| Compound | Space group | Case | Method | Remark | Result | expt. |
|---|---|---|---|---|---|---|
| ordered Mg$_{0.75}$Zn$_{0.25}$O | Cmmm | - | revPBE+U | - | average volume per atom 10 A^3/atom | - |
| Al2AsSb | R3m | -1.5% uniaxial strain along [0001] | MACE-MPA-0 (machine-learned potential) | - | ΔE vs. the undeformed cell 1.763 meV atom⁻¹; uniaxial tensile stress (negative in compression) -1.431 GPa | - |
| wurtzite InP | P63mc | - | hybrid DFT (HSE06) | - | computed lowest direct bandgap 1.283 eV | InP (P63mc): band gap 1.42 eV (nanostructure, 300 K, photoluminescence) |
| ZrNbN$_{2}$ | P$\bar{6}$m2 | - | SevenNet-l3i5 (machine-learned potential) | - | lowest Γ-point phonon frequency excluding acoustic modes (imaginary reported as negative) 152.3 1/cm | - |
| TaNbO$_{5}$ | Pmc2$_{1}$ | -1.5% biaxial strain in the (001) plane | DFT-PBEsol | - | electron band mass 0.72 mₑ | - |
| LaYNb$_{2}$O$_{8}$ | C2 | +3.38% shear strain between [001] and [010] | optB88-vdW | doubtful | electron band mass 1.41 mₑ | - |
| PbGe$_{3}$ | Cmcm | - | DFT (LDA) | - | bulk modulus B 54 GPa | - |
| Pb2HfSnO6 | P4/mmm | on the lattice of Pb2TiSnO6 | DFT-PBE | - | average nearest-neighbor distance ⟨d$_{NN}$⟩ 2.186 Å; mean distance between the hafnium site and the 6 closest atoms 2.029 Å | - |
| Ga$_{3}$N$_{2}$Sb | P3m1 | +0.75% biaxial strain in the (0001) plane | r²SCAN+rVV10 | - | cell parameter a 3.182 Å; c-axis length 11.39 Å; volumetric mass density 5.967 g cm⁻³; average nearest-neighbor distance ⟨d$_{NN}$⟩ 2.080 Å; minimum first-shell coordination distance d$_{min}$ of N 1.945 Å; maximum first-shell N–neighbour separation r$_{max}$ 1.988 Å | - |
| InGaO$_{3}$ II | - | - | DFT-PBEsol | - | average volume per atom 12 A^3/atom | volume 11.42 Å³/atom (diffraction) |
| ordered RbTa$_{0.5}$Nb$_{0.5}$O$_{3}$ | Pm | - | DFT-PBEsol | - | volumetric mass density 6.776 g cm⁻³; average nearest-neighbor distance ⟨d$_{NN}$⟩ 2.102 Å; cell parameter a 4.064 Å; lattice parameter b 4.006 Å; c-axis length 8.142 Å; angle between the a and c axes of the conventional cell 90.13 degrees | - |
| WS$_{2}$ | P4$_{2}$/mnm | - | PET-OMAD-S (machine-learned potential) | - | average volume per atom 18 A^3/atom | WS2 (R3m): volume 17.74 Å³/atom (diffraction) |
| Ni4GeSi3 | R3 | -1% biaxial strain in the (0001) plane | AM05 | - | computed energy band gap 0.0 eV | - |
| ordered GaP$_{0.2}$As$_{0.8}$ | I$\bar{4}$ | +1.5% biaxial strain in the (001) plane, other dimensions held | DFT-PBE | - | average nearest-neighbor distance ⟨d$_{NN}$⟩ 2.465 Å; minimum first-shell coordination distance d$_{min}$ of As 2.505 Å; maximum first-shell As–neighbour separation r$_{max}$ 2.513 Å | - |
| Ga$_{4}$Al$_{2}$P$_{3}$As$_{3}$ | P$\bar{4}$m2 | - | DFT-PBE | - | ΔH$_{f}$ -0.4 eV per atom | - |
| Pb$_{3}$C$_{2}$Ge | P3m1 | at 3 GPa | DFT (LDA) | - | density of states N(E) averaged over approximately E$_{F}$ ± 0.4 eV 0.195 states/eV per atom | - |
| W$_{2}$C | P$\bar{3}$m1 | on the lattice of Ta2C | DFT-PBEsol | - | density of states N(E) averaged over approximately E$_{F}$ ± 0.2 eV 0.550 states/eV per atom; avg. Fermi velocity v$_{F}$ 6.180 10⁵ m/s | - |
| BaFe$_{3}$Mn$_{4}$O$_{12}$ | Im$\bar{3}$ | - | DFT (r2SCAN) | - | magnetic moment 0.0 μB per atom | - |
| TaW7 | C2/m | -1.5% biaxial strain in the (001) plane | PET-MAD-S 1.6 (machine-learned potential) | - | average volume per atom 16 A^3/atom | - |
| SrPbTi$_{2}$O$_{6}$ | P4/mmm | +1.5% biaxial strain in the (001) plane | PET-MAD-S 1.6 (machine-learned potential) | - | lowest Γ-point phonon frequency excluding acoustic modes (imaginary reported as negative) -199.2 1/cm | - |
| Ni$_{2}$OSI$_{2}$ | Pmm2 | on the lattice of Ni2OSBr2 | rev-vdW-DF2 | - | density of states N(E) averaged over approximately E$_{F}$ ± 0.2 eV 0.630 states/eV per atom | - |
| Cd4Sb6ICl | C2 | - | DFT-PBE | - | ΔH$_{f}$ -0.2 eV per atom | - |
| SnZrSe$_{2}$Te$_{2}$ | - | sheet | hybrid DFT (HSE06) | doubtful: this k-mesh is coarse for a metal | work function Φ 5.4 eV | - |
| ordered Hg$_{0.5}$Mg$_{0.5}$S | P3m1 | +2% uniaxial strain along [0001] | DFT-PBE | - | average volume per atom 25 A^3/atom | - |